{"compound": "GaAl4P3As2", "space_group": "Imm2", "system": "(100) surface, 4.0 Å film", "method": "DFT-PBE", "CBM depth below vacuum [eV]": 3.67}
{"compound": "Ni", "system": "(111) slab, 4.0-Å-thick slab", "method": "DFT-PBE", "electronic DOS in a window of about ±0.2 eV centered on the Fermi energy [states/eV per atom]": 1.806, "near-EF spin polarization [%]": -80.38, "highest spin moment of any atom [Bohr magnetons]": 0.745}
{"compound": "SnSiO4", "space_group": "I-4, tetragonal", "method": "DFT-PBEsol", "theoretical Eg [eV]": 3.25}
{"compound": "Ti", "system": "(10-10) film, about 13 Å thick, with Ta for the outermost Ti", "method": "WC", "electronic DOS in a window of about ±0.2 eV centered on the Fermi energy [states/eV per atom]": 1.333}
{"compound": "Si6C5Ge", "space_group": "P1, triclinic", "system": "B_C defect (site 3 of 5), substituted fraction x = 1/10", "method": "DFT-PBE", "electronic DOS in a window of about ±0.4 eV centered on the Fermi energy [states/eV per atom]": 0.044}
{"compound": "InNbScC", "space_group": "P63mc, hexagonal", "system": "(10-10) slab, 5.6-Å-thick slab", "method": "DFT-PBEsol", "remark": "doubtful: it includes the strain energy of another functional's geometry", "surface energy γ [J/m2]": 2.24}
{"compound": "Nb2Ta2AsP3", "space_group": "C2, monoclinic", "method": "PET-OMAD-S (machine-learned potential)", "G_Hill [GPa]": 96.93, "Hill Young's modulus EH [GPa]": 247.6, "Hill-averaged Poisson ratio": 0.277}
{"compound": "ZrTi3N4", "space_group": "C2/m", "system": "(010) surface, 4.6 Å film", "method": "DFT-PBE", "remark": "doubtful: it includes the strain energy of another functional's geometry", "surface energy γ [J/m2]": 2.83}
{"compound": "wurtzite AlN", "space_group": "P63mc", "system": "(10-10) surface, 16.3 Å film", "method": "optB86b-vdW", "remark": "doubtful: it includes the strain energy of another functional's geometry", "surface energy γ [J/m2]": 2.52}
{"compound": "Pb2O3", "space_group": "P21/c, monoclinic", "system": "(010) slab, 8.6-Å-thick slab", "method": "PET-OMat-S (machine-learned potential)", "surface energy γ [J/m2]": 0.52}
{"compound": "Pt2B", "space_group": "P63/mmc, hexagonal", "method": "DFT-PBE", "lattice constant a [Å]": 2.939, "unit-cell parameter c [Å]": 10.42, "calculated density [g cm⁻³]": 17.08, "mean nearest-neighbour distance [Å]": 2.197, "shortest nearest-neighbor distance [Å]": 2.197}
{"compound": "CsKH2F4", "space_group": "I422", "method": "DFT-PBEsol", "lattice constant a [Å]": 5.925, "unit-cell parameter c [Å]": 7.322, "calculated density [g cm⁻³]": 3.230, "mean nearest-neighbour distance [Å]": 1.596, "shortest nearest-neighbor distance [Å]": 1.148}
{"compound": "CdTe", "system": "(110) slab, 11.7-Å-thick slab", "measured": "ionisation energy = 5.8 eV ((110) face)", "method": "LAK", "ionization potential [eV]": 5.51}
{"compound": "hcp Y", "space_group": "P63/mmc, hexagonal", "system": "(11-20) slab, 10.8-Å-thick slab", "measured": "Y (P63/mmc): work function = 3.1 eV (photoelectric measurement)", "method": "DFT-PBE", "workfunction [eV]": 2.99}
{"compound": "Sn2AsPCl2", "space_group": "Pm, monoclinic", "system": "2D sheet, number of layers: 2", "method": "HSE06+D3(BJ)-ATM", "remark": "doubtful", "CBM depth below vacuum [eV]": 3.83}
{"compound": "CdPSe3", "space_group": "R-3, rhombohedral", "system": "2D sheet, number of layers: 2", "method": "LAK", "effective mass of electrons [mₑ]": 0.18}
{"compound": "B20-type MnGe", "system": "(001) slab, 9.5-Å-thick slab", "method": "DFT-PBEsol", "magnetic moment per atom [μB/atom]": 1.16}
{"compound": "Ga2BAl3N6", "space_group": "P31m, trigonal", "method": "DFT-r2SCAN", "effective mass of electrons [mₑ]": 0.30}
{"compound": "FePt2Ni", "space_group": "Pmmm", "system": "(110) surface, 8.6 Å film", "method": "DFT (LDA)", "remark": "doubtful: it includes the strain energy of another functional's geometry", "surface energy γ [J/m2]": 2.24}
{"compound": "Ba2PCl", "space_group": "R-3m, rhombohedral", "system": "(11-20) slab, 9.2-Å-thick slab", "method": "DFT-PBE", "remark": "doubtful: it includes the strain energy of another functional's geometry", "surface energy γ [J/m2]": 0.55}
{"compound": "Co", "space_group": "Fm-3m, cubic", "system": "Al_Co defect, substituted fraction x = 1/27", "method": "DFT-PBEsol", "lattice constant a [Å]": 3.473, "⟨dNN⟩ (dopant site, 12-fold coordination) [Å]": 2.499, "relative change in volume per atom [%]": 0.646}
{"compound": "TiHf2Se6", "space_group": "R-3, rhombohedral", "system": "2D sheet, number of layers: 2", "method": "DFT (LDA)", "remark": "doubtful", "electronic DOS in a window of about ±0.2 eV centered on the Fermi energy [states/eV per atom]": 0.138}
{"compound": "Cd8TeS3Se4", "space_group": "R3m, rhombohedral", "method": "Stillinger-Weber (force field)", "bulk modulus B [GPa]": 55}
{"compound": "SnNiCuAg", "space_group": "F-43m, cubic", "system": "(110) slab, 6.7-Å-thick slab", "method": "DFT-PBE", "mean nearest-neighbour distance [Å]": 2.650, "film thickness (nucleus to nucleus) [Å]": 4.766, "shortest nearest-neighbor distance [Å]": 2.573}
{"compound": "Au2Sc", "space_group": "I4/mmm, tetragonal", "system": "(001) slab, 13.2-Å-thick slab", "method": "WC", "remark": "doubtful: it includes the strain energy of another functional's geometry", "surface energy γ [J/m2]": 2.01}
{"compound": "GaAs", "measured": "shear modulus = 46.6 GPa, Young's modulus = 116 GPa, C11 = 118.1 GPa (zincblende, single crystal, pure), C12 = 53.8 GPa (cubic, single crystal), C44 = 59.5 GPa (zinc blende, single crystal, 300 K), Poisson's ratio = 0.25", "method": "optB88-vdW", "G_Hill [GPa]": 38.81, "Hill Young's modulus EH [GPa]": 95.21, "elastic modulus C11 [GPa]": 94.40, "elastic modulus C12 [GPa]": 39.92, "elastic modulus C44 [GPa]": 49.19, "Hill-averaged Poisson ratio": 0.227}
{"compound": "tetragonal LaC2", "system": "(110) slab, 14.0-Å-thick slab", "method": "DFT-PBE", "mean nearest-neighbour distance [Å]": 1.745, "film thickness (nucleus to nucleus) [Å]": 11.25, "shortest nearest-neighbor distance [Å]": 1.290}
{"compound": "AlGa2AsSb2", "space_group": "P3m1, trigonal", "system": "Si_Al defect, substituted fraction x = 1/4", "method": "vdW-DF", "remark": "doubtful: it includes the strain energy of another functional's geometry", "substitution energy E_sub [eV]": 1.46}
{"compound": "FeCo2Zn", "space_group": "P4/mmm", "method": "DFT-PBE", "vL (polycrystal) [km s⁻¹]": 5.506, "S-wave velocity of the polycrystalline material [km s⁻¹]": 2.894, "Debye temperature from elastic constants [K]": 424.8}
{"compound": "SnPbSi6", "space_group": "R3m", "system": "neutral Si-on-Sn antisite, 32-atom cell, from the pure elements", "method": "MACE-MPA-0 (machine-learned potential)", "defect formation enthalpy ΔHf [eV]": -0.16}
{"compound": "MnP-type MoAs", "system": "(100) slab, 9.1-Å-thick slab", "method": "DFT-PBE", "surface energy γ [J/m2]": 2.00}
{"compound": "AlB2-type YB2", "space_group": "P6/mmm", "measured": "volume = 11.98 Å³/atom (diffraction)", "method": "SevenNet-0 (machine-learned potential)", "V/N [A^3/atom]": 12.2}